At the r2SCAN meta-GGA level, Mg2V4CN (P-3m1) shows a calculated energy band gap of 0.00 eV.

According to HSE06 hybrid DFT, RhPt4Al5 (P4/mmm) has a calculated energy band gap of 0.00 eV.

According to HSE06+D3(BJ), SnVS3Se (P3m1) has a calculated energy band gap of 0.00 eV.

According to r2SCAN meta-GGA, TiIrCuAl6 (P4mm) has a calculated energy band gap of 0.00 eV.

According to HSE06 hybrid DFT, NbNi2Zn3 (P4/mmm) has a calculated energy band gap of 0.00 eV.

At the DFT (PBEsol) level, γ''-NbNi3 shows a calculated energy band gap of 0.00 eV.

According to B3LYP, Ruddlesden-Popper rubidium tetrachlorocadmate has a calculated energy band gap of 4.78 eV.

At the DFT (PBEsol) level, PdSn4 (Ccce) (at the lattice parameters of AuSn4) shows a calculated energy band gap of 0.00 eV.

According to HSE06 hybrid DFT, TiBC (P6_3/mmc) (at the lattice parameters of ScBC) has a calculated energy band gap of 0.00 eV.

At the DFT (PBEsol) level, ZnTlAlSeS2Te (P1) shows a calculated energy band gap of 0.58 eV.

According to HSE06 hybrid DFT, LiLa2AuO2Te2 (P-4m2) (+0.75% (001) biaxial strain) has a calculated energy band gap of 2.11 eV.

At the HSE06 hybrid DFT level, CdZnSi2SbP3 (P1) shows a calculated energy band gap of 1.59 eV.

According to HSE06 hybrid DFT, K2LiScI3Br3 (Cm) has a calculated energy band gap of 3.60 eV.

At the optB88-vdW level, Pt3TeS3Se2 (P3m1) shows a calculated energy band gap of 0.00 eV.

At the r2SCAN meta-GGA level, Cs2CaMgBi2 (P-4m2) shows a calculated energy band gap of 1.08 eV.

At the HSE06 hybrid DFT level, BaVNiP2 (I-4m2) (-0.8% (110) biaxial strain) shows a calculated energy band gap of 0.00 eV.

At the HSEsol level, Mo4W (P-1) shows a calculated energy band gap of 0.00 eV.

According to HISS, Zr5C2N3 (P-6m2) has a calculated energy band gap of 0.00 eV.

At the HISS level, yttrium orthoniobate (P2/c) (uniaxially strained by +2.4% along [100], zero transverse strain) shows a calculated energy band gap of 5.86 eV. Measurements on unstrained YNbO4 (monoclinic fergusonite, C2/c) find a band gap of 4.55 eV (powder, UV-vis diffuse reflectance).

At the DFT-LDA level, Ag4Sn2S2Te3Se (P1) shows a calculated energy band gap of 0.00 eV.

According to HISS, HfAlC2 (P4/mmm) (under uniaxial strain of -1.2% in the [001] direction) has a calculated energy band gap of 0.00 eV.

At the HSE06 hybrid DFT level, RhIrCu6 (P4/mmm) shows a calculated energy band gap of 0.00 eV.

At the HSE06 hybrid DFT level, Mg3ZnO4 (C2/m) (-0.75% biaxial strain in the (100) plane) shows a calculated energy band gap of 5.22 eV.

According to TPSS, Rb4Li2BiSb (Amm2) has a calculated energy band gap of 0.69 eV.

According to HLE17, BeZn4S3Te2 (R3m) (+2% (10-10) biaxial strain) has a calculated energy band gap of 1.11 eV.

According to vdW-DF-cx, GaAlAs2 (Pmm2) (at the lattice parameters of GaAlP2) has a calculated energy band gap of 1.10 eV.

At the HSE06+D3(BJ) level, Pt5Se6Te4 (P3m1) (under 2 GPa pressure) shows a calculated energy band gap of 0.00 eV.

According to HSE06 hybrid DFT, BSi2As (I-42d) has a calculated energy band gap of 0.63 eV.

According to HSE06 hybrid DFT, GaIn4N5 (I-4m2) has a calculated energy band gap of 0.79 eV. As measured, Ga0.2In0.8N (alloy, P63mc) has a band gap of 0.98 eV (film, 10 K, photoluminescence).

According to HSE12, Pt2Ag (P-3m1) has a calculated energy band gap of 0.00 eV.

At the evGW0@PBEsol level, CuBC4N4 (P-43m) (-3% uniaxial strain along [001]) shows a calculated energy band gap of 5.73 eV.

According to DFT (PBEsol), CaAg3Si (I4mm) has a calculated energy band gap of 0.00 eV.